Computed values

We ran WC on Hf2CuIr [#225] and found that its volume is 16.9 Å³/atom.

We ran HLE16 on orthorhombic cesium lead bromide (remark: doubtful) and found that its mean electronic relative permittivity is 2.996 and its long-wavelength refractive index (mean over directions) is 1.731.

We ran LDA on FeRh2In [#123] and found that its net magnetic moment is 1.04 μB/atom.

We ran rMS-RPBEl on Mg2AuGa3 [#25] (remark: doubtful: it includes the strain energy of another functional's geometry) and found that its formation energy is -0.29 eV/atom.

When ZrRuNiAl [#216] is calculated with PBEsol+DMFT, the largest lasting moment of a d shell in the paramagnet is 0.115 μB, the largest instantaneous moment of a d shell is 1.429 μB and the mass enhancement of the quasiparticles is 1.214.

We ran MACE-MPA-0 (machine-learned potential) on HfPt5 [#65] and found that its lowest optical phonon at the zone centre (negative if imaginary) is 81.53 cm⁻¹.

We ran r2SCAN+D3(BJ) on BiSb3Ge2O10 [#1] and found that its mean electronic relative permittivity is 4.512 and its long-wavelength refractive index (mean over directions) is 2.124.

We ran OFR2 on LaNi2B2 [#15] (remark: doubtful: it includes the strain energy of another functional's geometry) and found that its formation energy is -0.51 eV/atom.

When Ba4SbAs [P4/mmm] is calculated with AM05, the volume is 40.4 Å³/atom.

We ran HSE06 on Ga4N2AsSb [#25] and found that its density of states within about 0.2 eV of the Fermi level is 0.157 states/eV per atom.

When RbK2ReO4 [#82] (+0.8% biaxial strain in the (001) plane) is calculated with r²SCAN, the energy relative to the unstrained cell is 0.567 meV/atom and the mean in-plane stress, positive in tension is 0.582 GPa.

When Ta2CoAl3 [R-3m] (-0.5% uniaxial strain along [11-20]) is calculated with PBEsol, the volume is 14.4 Å³/atom.

When Ba2SSe [#166] (on the lattice of Pb2SSe) is calculated with HSE06, the theoretical band gap is 2.48 eV.

Experimentally, unstrained WSe2 (P63/mmc) has a volume of 20.15 Å³/atom (diffraction). When 2H-tungsten diselenide [#194] (+0.75% biaxial strain in the (0001) plane) is calculated with PET-OMat-S+D3(BJ) (machine-learned potential), the volume is 20.2 Å³/atom.

We ran HISS on KLiO [F-43m] and found that its mean electron effective mass is 0.50 m_e.

We ran PET-MAD-S 1.6 (machine-learned potential) on Mo7Ir [#200] and found that its bulk modulus is 215 GPa.